Within GW (G0W0 from PBE), h-magnesium monoxide (P63/mmc) (started as wurtzite) is found to have a calculated smallest valence-to-conduction band gap at the same k-point of 5.840 eV. In experiments on MgO (Fm-3m), the band gap is 7.8 eV (direct). SbSI (Pnma) (+2% biaxial strain in the (001) plane) was studied in PBE+D3(BJ), where its calculated smallest valence-to-conduction band gap at the same k-point equals 1.643 eV. Experiment gives unstrained SbSI (paraelectric, Pnma) a smallest direct gap of 1.88 eV (along c, 298 K, E parallel to c, absorption edge). WMoS2Te2 (P3m1) (+1.6% uniaxial strain along [1-100]) was studied in rev-vdW-DF2, where its calculated smallest valence-to-conduction band gap at the same k-point equals 1.203 eV. silver indium disulfide (I-42d) (on the lattice of AgInSe2) was studied in HSE06, where its calculated smallest valence-to-conduction band gap at the same k-point equals 0.857 eV. As measured, unstrained AgInS2 (chalcopyrite, I-42d) has a band gap of 1.91 eV (300 K, direct, photoconductivity). Pb2HfSnO6 (I4mm) was studied in HSE06@PBE, where its calculated smallest valence-to-conduction band gap at the same k-point equals 3.796 eV. A 2D sheet of molybdenum(IV) selenide (-1.2% uniaxial strain in its plane, at right angles to a shortest lattice vector) was studied in GFN1-xTB (tight binding), where its calculated smallest valence-to-conduction band gap at the same k-point equals 1.356 eV. Within HSEsol, dipotassium disilicate (I41/a) is found to have a calculated smallest valence-to-conduction band gap at the same k-point of 6.101 eV. Al2GaPAs2 (P3m1) (at 6 GPa) was studied in PBEsol, where its calculated smallest valence-to-conduction band gap at the same k-point equals 1.721 eV. Ge2OF2 (C2/m) (-1.5% biaxial strain in the (001) plane, other dimensions held) was studied in mBJ, where its calculated smallest valence-to-conduction band gap at the same k-point equals 3.927 eV. Within HSE06@PBE, Mg3ZnO4 (P-43m) is found to have a calculated smallest valence-to-conduction band gap at the same k-point of 4.313 eV. AlScN2 (R3m) (+1.5% biaxial strain in the (10-10) plane) was studied in GW (G0W0 from PBE), where its calculated smallest valence-to-conduction band gap at the same k-point equals 4.327 eV. baddeleyite (zirconium(IV) oxide) was studied in PBE, where its calculated smallest valence-to-conduction band gap at the same k-point equals 3.680 eV. When ZrO2 (P21/c) is measured, the smallest direct gap is 5.3 eV (monoclinic, electron energy loss spectroscopy). Within HSE06@PBE, Ca3BiPO8 (R3m) is found to have a calculated smallest valence-to-conduction band gap at the same k-point of 3.132 eV. AlGa2P3 (C222) was studied in PBE0@PBE, where its calculated smallest valence-to-conduction band gap at the same k-point equals 2.972 eV. Within HSE06, hafnium titanate (I-4m2) (at 15 GPa) is found to have a calculated smallest valence-to-conduction band gap at the same k-point of 4.172 eV. SnGeSiSe6 (P2) was studied in HSE06@PBE, where its calculated smallest valence-to-conduction band gap at the same k-point equals 1.056 eV. Within PBE0, SnTiSr2O6 (Fm-3m) (+1% biaxial strain in the (110) plane) is found to have a calculated smallest valence-to-conduction band gap at the same k-point of 5.351 eV. Within PBEsol, La2Cl3Br3 (Pm) (+3.6% shear strain between [010] and [001]) is found to have a calculated smallest valence-to-conduction band gap at the same k-point of 3.409 eV. Within HSEsol, AlB2N2P (P3m1) is found to have a calculated smallest valence-to-conduction band gap at the same k-point of 2.163 eV. zinc blende ZnS (F-43m) was studied in PBE, where its calculated smallest valence-to-conduction band gap at the same k-point equals 2.216 eV. When it is measured, the band gap is 3.66 eV (β). Within HSE06, Ga2BAs3 (P3m1) is found to have a calculated smallest valence-to-conduction band gap at the same k-point of 0.602 eV. GaAlO3 (P21) (-0.75% uniaxial strain along [100]) was studied in revPBE, where its calculated smallest valence-to-conduction band gap at the same k-point equals 3.587 eV. In experiments on GaAlO3 (alloy, R-3c), the band gap is 6.45 eV (film, XPS energy-loss onset). gamma-tellurium(IV) oxide (+1.5% biaxial strain in the (001) plane, other dimensions held) was studied in HSE06@PBE, where its calculated smallest valence-to-conduction band gap at the same k-point equals 4.375 eV. Experimentally, unstrained TeO2 (alpha-TeO2 (paratellurite), P41212) has a smallest direct gap of 3.79 eV (powder, diffuse reflectance spectroscopy). Within RPBE, Al2GaB2N5 (Cm) is found to have a calculated smallest valence-to-conduction band gap at the same k-point of 3.110 eV.